Calculated properties

formula; space group; system; theory; remark; result; experiment
magnesium germanium phosphide; I-42d; As_P, 1 in every 16 substituted; r2SCAN+rVV10; -; "calculated widest gap near the Fermi level 1.665 eV; calculated gap between filled and empty levels 1.665 eV"; undoped MgGeP2 (sphalerite, F-43m): band gap 2.0 eV
β-tellurium trioxide; -; Cr_Te, 1 in every 8 substituted; mBJ; -; "calculated widest gap near the Fermi level 1.468 eV; calculated gap between filled and empty levels 1.468 eV"; undoped TeO3 (VF3-type rhombohedral (phase I, beta-TeO3), R-3c): band gap 3.25 eV (powder)
Cd1 Cs1 Gd1 Se3; Cmcm; -; mBEEF; -; "calculated widest gap near the Fermi level 2.081 eV; calculated gap between filled and empty levels 2.081 eV"; band gap 2.54 eV (single crystal, (001) face)
BaSrSi; Pnma; Ca substituting for Ba, 1 in 8; HSE06; -; "calculated widest gap near the Fermi level 0.413 eV; calculated gap between filled and empty levels 0.413 eV"; -
Mo1 S1 Se7 W3; Pm; neutral V_Se (site 3 of 7), supercell of 24 atoms; GFN1-xTB (tight binding); doubtful: it relaxed to a cell whose proportions differ from the given one's by over 8%; "calculated widest gap near the Fermi level 0.255 eV; calculated gap between filled and empty levels 0.255 eV"; -
Ca3ZnO4; Cmmm; -; DD-RSH-CAM; -; "calculated widest gap near the Fermi level 5.863 eV; calculated gap between filled and empty levels 5.863 eV"; -
BeCd3S2Te2; R3m; neutral H interstitial, 32-atom cell; r2SCAN+D3(BJ); -; "calculated widest gap near the Fermi level 0.935 eV; calculated gap between filled and empty levels 0.000 eV"; -
HfV2O7; Pa-3; Ge substituting for V, 1 in 8; SCAN+rVV10; -; "calculated widest gap near the Fermi level 2.816 eV; calculated gap between filled and empty levels 0.000 eV"; -
F1 K1 Nb2 O6 Sr1; Immm; neutral V_O (site 2 of 4), supercell of 44 atoms; HISS; doubtful: the moment doesn't fit the electron count, so bands are partly filled on this k-mesh; "calculated widest gap near the Fermi level 2.613 eV; calculated gap between filled and empty levels 0.000 eV; net spin moment of the cell 1.5 μB; largest spin moment on one atom 0.174 μB"; -
Ca1 Hf1 O8 V2; I-4m2; neutral Vac_O (site 1 of 2), supercell of 36 atoms; r2SCAN; -; "calculated widest gap near the Fermi level 1.722 eV; calculated gap between filled and empty levels 0.273 eV"; -
Ag2 Cu2 S4 Ti1; I-42m; -; r2SCAN+D3(BJ)-ATM; -; "calculated widest gap near the Fermi level 1.731 eV; calculated gap between filled and empty levels 1.731 eV"; -
Al1 Ba3 N3; P63/m; In_Al, 1 in every 6 substituted; evGW@r2SCAN; -; "calculated widest gap near the Fermi level 0.523 eV; calculated gap between filled and empty levels 0.523 eV"; -
orthorhombic silicon disulfide; Ibam; Mg_Si, 1 in every 12 substituted; DD-PBE0; -; "calculated widest gap near the Fermi level 3.097 eV; calculated gap between filled and empty levels 1.223 eV; net spin moment of the cell 2 μB; largest spin moment on one atom 0.245 μB"; -
Zn6SSe5; Pmm2; neutral Se vacancy (site 3 of 3), 24-atom cell; HSE06; -; "calculated widest gap near the Fermi level 1.792 eV; calculated gap between filled and empty levels 1.792 eV"; -
Pb5Sn3SSe7; Pm; neutral Sn interstitial, 32-atom cell; r2SCAN+SOC; -; "calculated widest gap near the Fermi level 0.220 eV; calculated gap between filled and empty levels 0.000 eV"; -
β-As2Te3; R-3m; Mn substituting for As, 1 in 14; HSE12s; -; "calculated widest gap near the Fermi level 0.594 eV; calculated gap between filled and empty levels 0.000 eV; net spin moment of the cell 4 μB; largest spin moment on one atom 4.551 μB"; undoped As2Te3 (monoclinic, C2/m): band gap 1.0 eV (0 K)